Computed values

When Ag2CsAsSe3S (Ama2, No. 40) is calculated with r2SCAN, the density ρ is 4.42 g cm⁻³, the formation energy with respect to competing phases is 71 meV per atom and the cohesive energy of the solid is 2.87 eV/atom.
We ran r2SCAN on lithium titanium oxide (Li2Ti6O13) (C2/m, No. 12) and found that its average volume per atom is 12.4 A^3/atom. As measured, it has a volume of 12.32 Å³/atom (diffraction).
We ran r2SCAN+rVV10 on Mg19OsS20 (R-3m) and found that its compression modulus is 86 GPa.
We ran r2SCAN on GaCo3FeTi2Ge (Cmme, No. 67) and found that its compression modulus is 179 GPa.
We ran r2SCAN on manganese cobalt boride (MnCo2B) (Pnma, No. 62) and found that its calculated bandgap is 0.00 eV.
We ran r2SCAN on a Ta4TiAlInLa4O20(001) slab (P-1, No. 2) and found that its E_vac − E_VBM is 6.72 eV.
We ran r2SCAN on intermetallic Tc3Ni (P6_3/mmc, No. 194) and found that its ΔEf is -0.12 eV/atom.
When Li2GaC3 (P-3m1) is calculated with r2SCAN+rVV10, the compression modulus is 85 GPa.